Q: What does DFT (r2SCAN) give for BIS3Tl4 [Cc, No. 9]?
A: The net moment is 0.00 μB per atom.

Q: What does r²SCAN+rVV10 give for Li2ZnSb [Fm-3m]?
A: The energy of formation is -0.37 eV per atom.

Task: estimate the r²SCAN+rVV10 result for LaPtSn [F-43m].
Answer: volume 26.6 Å³ per atom
Experimentally, LaPtSn (Pnma) has a volume of 23.63 Å³/atom (diffraction).

Q: What does DFT (r2SCAN) give for KLa5O18Ti5 [R3, No. 146]?
A: The calculated least direct gap is 3.13 eV.

Task: estimate the hybrid DFT (HSE06) result for GePd2Se2Si [Pc, No. 7].
Answer: calculated band gap 0.24 eV

Task: estimate the DFT (r2SCAN) result for Pb2BrCl3 [R3m].
Answer: volume 30.0 Å³ per atom

Task: estimate the DFT (r2SCAN) result for BCLi [P63/mmc, No. 194].
Answer: density 2.17 g/cm³, energy above competing phases -87 meV/atom and cohesive energy 5.58 eV/atom

Q: What does r²SCAN+rVV10 give for Na4Te4Zr [Pnma, No. 62]?
A: The volume is 32.6 Å³ per atom.

Q: What does DFT (r2SCAN) give for BCaN [Cmcm, No. 63]?
A: The volume is 12.6 Å³ per atom.

Task: estimate the DFT (r2SCAN) result for OsP3 [P-1, No. 2].
Answer: density 7.34 g/cm³, energy above competing phases 175 meV/atom, cohesive energy 4.93 eV/atom and states at Fermi level 0.04 per eV per atom

Task: estimate the hybrid DFT (HSE06) result for ClF6HK2 [P-1, No. 2].
Answer: calculated least direct gap 6.14 eV, density 2.14 g/cm³ and energy above competing phases 2 meV/atom

Task: estimate the r²SCAN+rVV10 result for Ca2I6Sr [P312, No. 149].
Answer: energy of formation -1.84 eV per atom